Computed values

- InZn2Zr (space group I-4m2): HISS (remark: without LO-TO splitting) highest phonon wavenumber at q = 0 (without LO–TO splitting) 191 cm^-1
- SO2 (space group P1), at 0.5 GPa: r²SCAN+D3(BJ) (remark: without LO-TO splitting) highest phonon wavenumber at q = 0 (without LO–TO splitting) 1313 cm^-1; vs experiment: SO2 (Aea2) at ambient pressure: highest zone-centre phonon 1322 cm⁻¹ (infrared absorption)
- AlGaMn4 (space group Cmmm), -3.6% biaxial strain parallel to (001), zero out-of-plane strain: PBEsol (remark: without LO-TO splitting) highest phonon wavenumber at q = 0 (without LO–TO splitting) 429 cm^-1
- SeSi2TeZr2 (space group P4mm), biaxial ε_∥ = +1%, (110) plane: PET-OMAD-S (machine-learned potential) (remark: without LO-TO splitting) highest phonon wavenumber at q = 0 (without LO–TO splitting) 313 cm^-1
- Sc3ZnAl2 (space group P4/mmm), +3% biaxial strain in the (110) plane, other dimensions held: HSEsol (remark: without LO-TO splitting) highest phonon wavenumber at q = 0 (without LO–TO splitting) 272 cm^-1
- CdPb3Te4 (space group Pmmm), biaxial ε_∥ = +2%, (001) plane: GFN1-xTB (tight binding) (remark: without LO-TO splitting) highest phonon wavenumber at q = 0 (without LO–TO splitting) 156 cm^-1
- Ba4SrTe5 (space group R-3m), +3.6% uniaxial strain along [0001]: PBEsol (remark: without LO-TO splitting) highest phonon wavenumber at q = 0 (without LO–TO splitting) 145 cm^-1
- AgCuScY (space group P4mm): PET-MAD-S 1.6 (machine-learned potential) (remark: without LO-TO splitting) highest phonon wavenumber at q = 0 (without LO–TO splitting) 201 cm^-1